First-principles data

MoSSe in P-6m2 (P-6m2 order with 5% unlike pairs) was studied in PET-OMAD-S+D3(BJ) (machine-learned potential), where its ΔE relative to the P3m1 configuration equals 2.429 meV/atom.
Within optB88-vdW, 12R-PbI2 in R-3m is found to have a V/N of 43 Å^3/atom. In experiments on PbI2 (R-3m), the volume is 41.84 Å³/atom (diffraction).
Within DFT (PBE), Hf1 Ta1 in #123 is found to have an electronic DOS in a window of about ±0.2 eV centered on the Fermi energy of 1.389 states/eV per atom and an average band velocity magnitude at EF of 4.284 10⁵ m/s.
Within DFT (PBE), H2 K1 O3 P1 S1 in #8 (biaxially strained by +3% in the (100) plane, cell otherwise fixed) is found to have a strain-induced change in total energy of 3.458 meV/atom and a half-trace of the in-plane stress tensor (compression negative) of 1.092 GPa.
Within optB88-vdW, Hf1 O3 Sr1 in #221 (at 20 GPa) is found to have a computed direct band gap of 4.322 eV. As measured, Hf1 O3 Sr1 (Pnma) has a band gap of 6.1 eV (film, spectroscopic ellipsometry).
Ca3 P4 Sr1 Zn2 in #38 was studied in PBE+D3(BJ), where its enthalpy of formation equals -0.8 eV/atom.
Within PET-OMat-S (machine-learned potential), MnTi2PbO6 in R3 (remark: without LO-TO splitting) is found to have a maximum zone-center phonon frequency (no LO-TO splitting) of 760 cm-1.
Within LDA+U, T′-Nd2CuO4 in I4/mmm (remark: doubtful: the cells may be in different spin or electronic states, so their differences needn't come from the stated change) is found to have an electronic DOS in a window of about ±0.2 eV centered on the Fermi energy of 1.241 states/eV per atom, a spin polarisation in the vicinity of the Fermi level of 93.27 % and a max. atomic spin moment ms of 2.802 μB. In experiments on it, the ordered moment is 1.3 μB (for Nd, 0.4 K, neutron diffraction).
Within r2SCAN meta-GGA, O3 Sr1 Ti1 in #194 is found to have a lattice parameter a of 5.576 angstrom, a unit-cell edge length c of 13.74 angstrom, a mass density of 4.940 g/cm3, a mean distance to the closest neighbouring atom of 2.084 angstrom and a shortest distance between titanium and a neighbouring atom of 1.902 angstrom. Measurements on O3 Sr1 Ti1 (cubic, Pm-3m) find a density of 5.11 g/cm³.
Within PET-OMAD-S (machine-learned potential), As3 Mg2 Sn2 in #160 ((10-10) plane strained biaxially by -2%) is found to have a V/N of 22 Å^3/atom.
Within DFT (PBE), Ag1 Au1 Sn8 in #21 is found to have an electronic DOS in a window of about ±0.2 eV centered on the Fermi energy of 0.481 states/eV per atom.
Within r²SCAN+rVV10, H1 O2 Sc1 in #36 (at 2 GPa) is found to have a V/N of 10 Å^3/atom.
Within r²SCAN+rVV10, Ga1 La2 O6 Ti1 in #123 (at 5 GPa) is found to have a Fermi-level density of states of 0.251 states/eV per atom and a max. atomic spin moment ms of 0.401 μB.
Co1 Fe1 Ni1 Pt1 in #25 was studied in MACE-MPA-0 (machine-learned potential), where its enthalpy of formation equals -0.1 eV/atom.
B4As3Sb in Cm (-3% biaxial strain in the (001) plane) was studied in AM05, where its V/N equals 14 Å^3/atom.
rutile GeO2 was studied in PBE+SOC, where its electron effective mass equals 0.23 m₀.
Al1 Co1 Mn1 Si1 in #216 was studied in PET-OMat-S (machine-learned potential) (remark: without LO-TO splitting), where its maximum zone-center phonon frequency (no LO-TO splitting) equals 361 cm-1.
Pb2ZrTiO6 in Pmm2 (+1.2% biaxial strain in the (010) plane) was studied in HSE06 hybrid DFT, where its computed direct band gap equals 3.725 eV.
Cl2 Fe1 in #136 ((001) plane strained biaxially by -2.4%) was studied in DFT (PBE) (remark: not the ground state), where its magnetization M equals 1.3 μB per atom. Experiment gives unstrained Cl2 Fe1 (R-3m) a saturation moment per atom of 1.467 μB (single crystal, in a saturating field, 4.2 K, saturation magnetisation above the metamagnetic transition).
Within PET-OMAD-S (machine-learned potential), B2 ScRu is found to have a V/N of 16 Å^3/atom. Measurements on ScRu (Pm-3m) find a volume of 16.43 Å³/atom (diffraction).
Na2 Te1 in #225 (+1.6% uniaxial deformation along [111]) was studied in PW91, where its V/N equals 33 Å^3/atom. When unstrained Na2 Te1 (Fm-3m) is measured, the volume is 32.42 Å³/atom (diffraction).
Within optB88-vdW, Hf1 Se4 Zr1 in #164 (remark: without LO-TO splitting) is found to have a maximum zone-center phonon frequency (no LO-TO splitting) of 254 cm-1.
Within r²SCAN+D3(BJ), Ga2TeSe in P-6m2 is found to have an electron effective mass of 0.14 m₀.
Within DFT (PBEsol), Cu1 Fe1 O7 V2 in #5 is found to have a lattice parameter a of 6.356 angstrom, a b-axis length of 8.325 angstrom, a unit-cell edge length c of 5.020 angstrom, a mass density of 4.302 g/cm3, a mean distance to the closest neighbouring atom of 1.767 angstrom and a conventional unit cell angle β of 104.4 °.
Within rSCAN, In2GaAs3 in Cm (Cm order) (remark: doubtful: it includes the strain energy of another functional's geometry) is found to have a ΔE relative to the Imm2 configuration of 6.595 meV/atom.
A 2D slab of Ge1 Hf1 Si1 Te8 Ti1 was studied in HSE06 hybrid DFT, where its computed bandgap equals 1.2 eV.
Co1 Fe1 Ni2 in #166 ((0001) plane strained biaxially by -0.5%) was studied in SevenNet-l3i5 (machine-learned potential), where its strain-induced change in total energy equals 0.541 meV/atom and its half-trace of the in-plane stress tensor (compression negative) equals -1.613 GPa.
Within GFN1-xTB (tight binding), Si4 Sn1 in #8 ((001) plane strained biaxially by +1.2%) is found to have a V/N of 24 Å^3/atom.
Within PET-MAD-S 1.6 (machine-learned potential), Ta4V3C7 in R-3m is found to have a bulk elastic modulus of 241 GPa.
Within DFT (PBE), In2 N1 P1 in #156 (under +3% shear between [1-100] and [0001]) is found to have a mean distance to the closest neighbouring atom of 2.294 angstrom, a minimum first-shell coordination distance d_min of N of 2.192 angstrom and a distance from nitrogen to the furthest atom in its first coordination sphere of 2.321 angstrom.
Within DFT (PBEsol), Cl6 Cu1 K2 Sb1 in #225 is found to have a V/N of 26 Å^3/atom.
Rh1 Si1 in #14 (-2.4% uniaxial deformation along [001]) was studied in optB86b-vdW (remark: doubtful: the average over energy may be far from the value at the Fermi level itself, and can even change the other way), where its electronic DOS in a window of about ±0.2 eV centered on the Fermi energy equals 0.084 states/eV per atom.